Calculated properties

According to PBEsol, SrRu2P2 (I4/mmm, #139) has an intrinsic resistivity at 300 K of 24.0 μΩ·cm.
According to r²SCAN+rVV10 with independent particles and HSE06's gap, at long wavelengths, Ca2ZnN2 (I4/mmm, #139) has an independent-particle birefringence Δn in the long-wavelength limit of 0.492 and a long-wavelength refractive index (IPA) of 2.38.
At the r²SCAN+rVV10 level, HgTaS2 (P-6m2) shows a calculated density of 8.62 g/cc, an E_coh per atom of 4.70 eV/atom and a D(EF) of 0.476 per eV per atom.
According to Boltzmann equation in PET-MAD, on a structure that the potential relaxed and DFT didn't, YCuTe2 (P3m1, #156) (temperature: 300) has a directionally averaged lattice contribution to the thermal conductivity at room temperature (MLFF + BTE) of 4.10 W/m-K, a MLIP-BTE lattice thermal conductivity κL in the best-conducting direction at room temperature of 4.50 W/m-K, a lowest principal lattice thermal conductivity (LTC) at room temperature from a phonon BTE calculation with a machine learning potential (MLP) of 3.29 W/m-K, a lattice thermal conductivity anisotropy ratio κ_max/κ_min at room temperature (BTE, machine-learned potential) of 1.37, a κL,avg (300 K, isotopically pure, BTE, MLIP) of 4.13 W/m-K and a mean frequency-normalised phonon linewidth at room temperature from MLIP-based Boltzmann transport of 1.7 %.
Experimentally, LaNi2 (Fd-3m) has a volume of 16.29 Å³/atom (diffraction). At the r²SCAN+rVV10 level, C15 LaNi2 shows a volume of 16.0 Å^3/atom.
According to r²SCAN, ThB12 (Fm-3m, #225) has a current spin polarisation (positive for majority spin) of 0.0 %, a minimum plasma frequency over all directions of 5.89 eV, a largest principal value of the plasma frequency tensor of 5.89 eV, a resistivity–MFP product of 13.9 10⁻¹⁶ Ω m², a (ρλ)_min (best transport axis) of 13.9 10⁻¹⁶ Ω m² and a product of bulk resistivity and mean free path along the least favourable axis of 13.9 10⁻¹⁶ Ω m².
At the r²SCAN level, Ra2BiTaO6 (I4/m, #87) shows a calculated energy gap of 3.10 eV.
According to anisotropic Eliashberg theory in PBEsol, Ba2Al2GeSi (Pmm2, #25) has a superconducting critical temperature Tc (anisotropic Migdal–Eliashberg) of 6.6 K.
When YScO3 (Pnma) is measured, the density is 4.931 g/cm³ (perovskite, from unit-cell volume). According to r²SCAN, perovskite YScO3 has a calculated density of 4.93 g/cc, an E_compound − E_competing phases of 15 meV/atom and an E_coh per atom of 7.19 eV/atom.
According to r²SCAN+rVV10, Al2TaO4(PO4) (P2221, #17) (remark: without LO-TO splitting) has a highest phonon wavenumber at q = 0 (without LO–TO splitting) of 1149 1/cm.
At the PBEsol, Reuss's bound at 300 K level, MgRuB (Fddd, #70) shows a PBEsol-calculated K_Reuss at room temperature of 163.2 GPa.
At the r²SCAN+U level, Tl2MnVI6 (R-3, #148) shows a volume of 37.0 Å^3/atom.